Simulation summary

Compound & Symmetry & System & Theory & Result & observed \\
\hline
InNi2SbO6 & No. 146 & - & r2SCAN+U & largest atom-resolved magnetic moment 1.69 Bohr magnetons; magnetisation μ_0M 0.00 T; min(E_non-FM) − E_FM -21 meV per magnetic atom & ordered moment 1.89 μB (for Ni, at 1.7 K, by neutron diffraction, on a powder) \\
LaRhGa4Ge2 & R-3m & spin-orbit: if heavy & anisotropic Eliashberg theory in r2SCAN & anisotropic Eliashberg Tc with the r2SCAN functional (incl. SOC correction, if any) 1.1 K & - \\
MoCrLaCaO6 & No. 7 & - & r²SCAN & mass per unit volume 5.92 g/cm^3; ΔE vs. competing phases 45 meV per atom; atomization energy per atom 6.09 eV per atom & - \\
MgSn2O3 & Cmcm & - & r²SCAN & magnetic moment per atom 0.00 μB/atom & - \\